Er2FeCo2 (Cmce) by DFT (r2SCAN) => average volume per atom 17.3 Å³ per atom
Na2Mg5InSn2 (I4/mmm) by DFT (r2SCAN) => average volume per atom 25.8 Å³ per atom
NiGaSn (I4/mmm) by DFT (r2SCAN) => average volume per atom 17.5 Å³ per atom
perovskite neodymium orthochromite by DFT (r2SCAN) => average volume per atom 11.5 Å³ per atom; vs experimental value: volume 11.33 Å³/atom (diffraction)
Heusler Co2NbAl (Fm-3m) by DFT (r2SCAN) => average volume per atom 13.1 Å³ per atom
ordered CuBSe1.5S0.5 (C2) by hybrid DFT (HSE06) => average volume per atom 16.2 Å³ per atom
Sr4Ta2O9 (P-3c1) by r2SCAN+rVV10 => average volume per atom 15.1 Å³ per atom
Ni3Pt (Pmmm) by DFT (r2SCAN) => average volume per atom 11.9 Å³ per atom
Ho3AlC3 (Pnma) by r2SCAN+D4 => average volume per atom 15.2 Å³ per atom
A15 columbium, spin-restricted by r2SCAN+rVV10 => average volume per atom 18.4 Å³ per atom; vs experimental value: Nb (Im-3m): volume 18.07 Å³/atom (diffraction)
La3CuSn2 (Pnma) by r2SCAN+rVV10 => average volume per atom 29.9 Å³ per atom
Bi12In3AlO28 (C2), no spin by DFT (r2SCAN) => average volume per atom 14.3 Å³ per atom